| Formula | Symmetry | Case | Functional | Theoretical band gap [eV] | expt. |
|---|---|---|---|---|---|
| Mg$_{2}$LaTe$_{3}$F | P$\bar{6}$m2, No. 187 | (0001)-plane biaxial strain: +2.4%, cell clamped out of plane | PBE0@PBE | 3.3 | - |
| rock-salt MgSe | Fm-3m | +1.5% uniaxial strain along [110], other dimensions held | GW (G₀W₀@PBE) | 2.7 | unstrained MgSe (zinc blende, F-43m): band gap 4.05 eV (300 K) |
| YIn$_{2}$AlN$_{4}$ | I4/mmm, No. 139 | - | DFT (r2SCAN) | 0.5 | - |
| BaTiO3 | Amm2 | +4.5% uniaxial strain along [100] | GLLB-SC | 4.1 | unstrained BaTiO3 (P4mm): band gap 3.2 eV |